Compound; Space group; Case; expt.; Functional; Remark; Result
HCuTlSeO5; P21/m; -; -; HISS; "not the ground state; doubtful"; calculated widest gap near the Fermi level 4.422 eV
Y3ScIn4N8; Cm; -; -; hybrid DFT (HSE06); -; "calculated widest gap near the Fermi level 2.049 eV; calculated gap between filled and empty levels 2.049 eV"
Ba2CePtO6; Fm-3m; K substituting for Ba, 1 in 6; -; DFT (r2SCAN); -; "calculated widest gap near the Fermi level 1.584 eV; calculated gap between filled and empty levels 0.000 eV"
Na6OTe2; P-3m1; neutral point defect V_Te, 27-atom simulation cell; -; DFT (r2SCAN); -; "calculated widest gap near the Fermi level 1.220 eV; calculated gap between filled and empty levels 0.405 eV"
ordered In0.25Al0.75N; Cmmm; -; -; r2SCAN-L; -; "calculated widest gap near the Fermi level 3.519 eV; calculated gap between filled and empty levels 3.519 eV"
BaCaZnSe3; Cmcm; -; -; hybrid DFT (HSE06); -; "calculated widest gap near the Fermi level 2.771 eV; calculated gap between filled and empty levels 2.771 eV"
ordered Ga0.875Al0.125As; Cmm2; point defect C_As (site 1 of 4), substituted fraction x = 1/16; -; DFT (r2SCAN); -; "calculated widest gap near the Fermi level 1.161 eV; calculated gap between filled and empty levels 0.000 eV"
cubic MgO2; -; point defect Ga_Mg, substituted fraction x = 1/16; MgO2 (Pa-3): optical gap = 4.41 eV (nanostructure, UV-Vis absorption); DFT (PBEsol); -; "calculated widest gap near the Fermi level 2.858 eV; calculated gap between filled and empty levels 0.000 eV"